## NiPdPtFe in Pmmm, orthorhombic, P = 8 GPa
GGA-PBE results
length of lattice vector a: 3.623 Å
b: 3.798 Å
c-axis lattice parameter: 3.821 Å
density: 13.14 g/cm3
nearest-neighbor distance averaged over all atoms: 2.625 Å
distance from nickel to the closest atom in its first coordination shell: 2.625 Å

## L12 PdFe3 in Pm-3m, cubic, FM spin arrangement
GGA-PBEsol results
length of lattice vector a: 3.669 Å
density: 9.213 g/cm3
nearest-neighbor distance averaged over all atoms: 2.594 Å
experiment: PdFe3 (Pm-3m): a = 3.818 Å (diffraction)

## RbAgI2 in P-3m1, at 4 GPa
GGA-PBEsol results
length of lattice vector a: 4.303 Å
c-axis lattice parameter: 7.798 Å
density: 5.937 g/cm3
nearest-neighbor distance averaged over all atoms: 3.056 Å
distance from rubidium to the closest atom in its first coordination shell: 3.405 Å
longest Rb bond length in the first coordination shell: 3.899 Å

## θ-Al2O3 in C2/m
LDA results
length of lattice vector a: 11.71 Å
b: 2.900 Å
c-axis lattice parameter: 5.600 Å
density: 3.673 g/cm3
nearest-neighbor distance averaged over all atoms: 1.780 Å
β angle of the conventional unit cell: 104.1 °
experiment: a = 11.854, b = 2.904, c = 5.622 Å (neutron powder diffraction, on the paper's own axes), density = 3600 kg/m³, or 3.6 g/cm³ (θ, approximate value)

## NbTaLi2S6 in P4/m, tetragonal, P = 6 GPa
GGA-PBE results
length of lattice vector a: 6.249 Å
c-axis lattice parameter: 4.739 Å
density: 4.308 g/cm3
nearest-neighbor distance averaged over all atoms: 2.444 Å

## SmCrSn3 in P63/mmc
GGA-PBE results
length of lattice vector a: 6.791 Å
c-axis lattice parameter: 6.020 Å

## Sn2W2S3Se5 in P3m1, trigonal, P = 4 GPa
PBE+D3(BJ) results
length of lattice vector a: 3.378 Å
c-axis lattice parameter: 23.91 Å
density: 7.704 g/cm3
nearest-neighbor distance averaged over all atoms: 2.571 Å
distance from tungsten to the closest atom in its first coordination shell: 2.455 Å
longest W bond length in the first coordination shell: 2.549 Å

## PbTi3 in P63/mmc, hexagonal
r²SCAN results
length of lattice vector a: 5.955 Å
c-axis lattice parameter: 4.802 Å
density: 7.899 g/cm3
nearest-neighbor distance averaged over all atoms: 2.914 Å
distance from titanium to the closest atom in its first coordination shell: 2.892 Å
longest Ti bond length in the first coordination shell: 3.063 Å

## BiSbTe3 in R3m, rhombohedral, P = 4 GPa
GGA-PBEsol results
length of lattice vector a: 4.291 Å
c-axis lattice parameter: 27.66 Å
density: 8.058 g/cm3
nearest-neighbor distance averaged over all atoms: 3.071 Å
distance from antimony to the closest atom in its first coordination shell: 3.051 Å
longest Sb bond length in the first coordination shell: 3.073 Å

## MoWSe4 in P-6m2, hexagonal, +2.4% biaxial strain parallel to (0001)
PBE+D3(BJ) results
length of lattice vector a: 3.358 Å
c-axis lattice parameter: 12.64 Å
density: 8.012 g/cm3
nearest-neighbor distance averaged over all atoms: 2.548 Å
distance from tungsten to the closest atom in its first coordination shell: 2.551 Å
longest W bond length in the first coordination shell: 2.551 Å

## BaSrRu2O6 in Amm2, +0.5% biaxial strain in the (010) plane
GGA-PBEsol results
length of lattice vector a: 7.491 Å
b: 3.235 Å
c-axis lattice parameter: 10.35 Å
density: 6.926 g/cm3
nearest-neighbor distance averaged over all atoms: 2.111 Å
distance from ruthenium to the closest atom in its first coordination shell: 1.938 Å

## gamma-Nb4N3
GGA-PBEsol results
length of lattice vector a: 4.363 Å
c-axis lattice parameter: 8.585 Å
density: 8.407 g/cm3
nearest-neighbor distance averaged over all atoms: 2.158 Å
distance from niobium to the closest atom in its first coordination shell: 2.146 Å
longest Nb bond length in the first coordination shell: 2.181 Å
experiment: a = 4.382, c = 8.632 Å (tetragonal ordered); NbN0.75 (alloy, γ, I4/mmm): density = 8.32 g/cm³ (pycnometric)

## MoZrN2 in P-6m2, hexagonal, uniaxial [1-100] strain of +0.5%
GGA-PBE results
length of lattice vector a: 3.015 Å
c-axis lattice parameter: 5.638 Å
density: 8.076 g/cm3
nearest-neighbor distance averaged over all atoms: 2.199 Å
distance from nitrogen to the closest atom in its first coordination shell: 2.160 Å
longest N bond length in the first coordination shell: 2.570 Å

## ε-SnCu3 in Pmmn, orthorhombic, -2.4% biaxial strain parallel to (001)
GGA-PBEsol results
length of lattice vector a: 4.161 Å
b: 5.313 Å
c-axis lattice parameter: 4.942 Å
density: 9.403 g/cm3
nearest-neighbor distance averaged over all atoms: 2.584 Å
distance from tin to the closest atom in its first coordination shell: 2.674 Å
experiment: SnCu3 (Pmmn): a = 4.32, b = 5.49, c = 4.74 Å (diffraction, on the paper's own axes); unstrained SnCu3 (orthorhombic Cu3Ti type, Pmmn): density = 8.9 g/cm³

## Nb3CN2 in P-3m1, +1.2% biaxial strain in the (0001) plane
GGA-PBEsol results
length of lattice vector a: 3.145 Å
c-axis lattice parameter: 7.560 Å
density: 8.174 g/cm3
nearest-neighbor distance averaged over all atoms: 2.199 Å
distance from carbon to the closest atom in its first coordination shell: 2.198 Å
longest C bond length in the first coordination shell: 2.198 Å

## Ga3AlN4 in Pmc21, -1.5% uniaxial strain along [100]
GGA-PBE results
length of lattice vector a: 3.147 Å
b: 11.12 Å
c-axis lattice parameter: 5.206 Å
density: 5.328 g/cm3
nearest-neighbor distance averaged over all atoms: 1.929 Å
distance from nitrogen to the closest atom in its first coordination shell: 1.898 Å

## MgNaAs in P4/nmm, tetragonal, uniaxial [001] strain of +0.75%
GGA-PBE results
length of lattice vector a: 4.412 Å
c-axis lattice parameter: 7.229 Å
density: 2.885 g/cm3
nearest-neighbor distance averaged over all atoms: 2.809 Å
distance from sodium to the closest atom in its first coordination shell: 3.013 Å
longest Na bond length in the first coordination shell: 3.671 Å
experiment: unstrained MgNaAs (P4/nmm): a = 4.422, c = 7.138 Å (diffraction)

## PtRhW6 in P4/mmm, tetragonal
r²SCAN results
length of lattice vector a: 3.960 Å
c-axis lattice parameter: 7.929 Å
density: 18.71 g/cm3
nearest-neighbor distance averaged over all atoms: 2.795 Å

## MnCa2BaAs3 in Pnma, orthorhombic
GGA-PBE results
length of lattice vector a: 13.28 Å
b: 4.290 Å
c-axis lattice parameter: 13.72 Å

## RuPdNiSi6 in P3m1
LDA results
length of lattice vector a: 3.912 Å
c-axis lattice parameter: 9.702 Å
density: 5.613 g/cm3
nearest-neighbor distance averaged over all atoms: 2.366 Å

## Pb2InNbO6 in Amm2, +2% biaxial strain in the (100) plane
GGA-PBE results
length of lattice vector a: 8.035 Å
b: 6.140 Å
c-axis lattice parameter: 6.288 Å
density: 7.688 g/cm3
nearest-neighbor distance averaged over all atoms: 2.052 Å
distance from oxygen to the closest atom in its first coordination shell: 1.841 Å

## indium gallium zinc oxide in R3m, rhombohedral
GGA-PBE results
length of lattice vector a: 3.356 Å
c-axis lattice parameter: 26.11 Å
density: 6.140 g/cm3
nearest-neighbor distance averaged over all atoms: 2.009 Å
distance from oxygen to the closest atom in its first coordination shell: 1.938 Å
longest O bond length in the first coordination shell: 2.220 Å
experiment: InGaZnO4 (amorphous): density = 5.9 g/cm³ (film, X-ray reflectivity)

## Ti2PtPdSi2 in Pmn21
r²SCAN results
length of lattice vector a: 3.785 Å
b: 6.346 Å
c-axis lattice parameter: 7.366 Å
density: 8.511 g/cm3
nearest-neighbor distance averaged over all atoms: 2.479 Å
distance from titanium to the closest atom in its first coordination shell: 2.641 Å

## AlBNP in P3m1, trigonal, P = 5 GPa
GGA-PBE results
length of lattice vector a: 3.144 Å
c-axis lattice parameter: 5.284 Å
density: 3.039 g/cm3
nearest-neighbor distance averaged over all atoms: 1.763 Å

## BaSrTi2O6 in Pmm2, at 9 GPa
GGA-PBEsol results
length of lattice vector a: 3.877 Å
b: 7.748 Å
c-axis lattice parameter: 3.877 Å
density: 5.942 g/cm3
nearest-neighbor distance averaged over all atoms: 2.087 Å
distance from barium to the closest atom in its first coordination shell: 2.740 Å

## indium tribromide, nanosheet
GGA-PBEsol results
length of lattice vector a: 6.759 Å
nearest-neighbor distance averaged over all atoms: 2.687 Å
thickness between the outermost atoms: 3.109 Å

## Sn2ZrBa3O9 in P4/mmm, tetragonal, P = 2 GPa
GGA-PBEsol results
length of lattice vector a: 4.145 Å
c-axis lattice parameter: 12.36 Å
density: 6.918 g/cm3
nearest-neighbor distance averaged over all atoms: 2.231 Å
distance from oxygen to the closest atom in its first coordination shell: 2.046 Å
longest O bond length in the first coordination shell: 2.083 Å

## Cd2SO in P4/mmm, tetragonal, +0.5% biaxial strain parallel to (110)
r²SCAN results
length of lattice vector a: 3.651 Å
c-axis lattice parameter: 5.059 Å
density: 6.720 g/cm3
nearest-neighbor distance averaged over all atoms: 2.530 Å
distance from oxygen to the closest atom in its first coordination shell: 2.530 Å
longest O bond length in the first coordination shell: 2.594 Å

## TiZr2HfN4 in Pmm2, orthorhombic, uniaxial [100] strain of +0.75%
GGA-PBE results
length of lattice vector a: 3.210 Å
b: 4.509 Å
c-axis lattice parameter: 6.357 Å
density: 8.390 g/cm3
nearest-neighbor distance averaged over all atoms: 2.226 Å
distance from titanium to the closest atom in its first coordination shell: 2.194 Å

## Ti2ZrPb3O9 in Pmm2, orthorhombic
GGA-PBEsol results
length of lattice vector a: 3.958 Å
b: 11.77 Å
c-axis lattice parameter: 4.290 Å
density: 7.915 g/cm3
nearest-neighbor distance averaged over all atoms: 2.017 Å

## AlGa2Sb3 in Imm2, orthorhombic, P = 1.5 GPa
GGA-PBE results
length of lattice vector a: 4.369 Å
b: 13.06 Å
c-axis lattice parameter: 6.138 Å
density: 5.040 g/cm3
nearest-neighbor distance averaged over all atoms: 2.663 Å
distance from gallium to the closest atom in its first coordination shell: 2.662 Å

## Zn5Se2Te3 in I-4m2, tetragonal
GGA-PBE results
length of lattice vector a: 4.254 Å
c-axis lattice parameter: 29.89 Å
density: 5.328 g/cm3
nearest-neighbor distance averaged over all atoms: 2.576 Å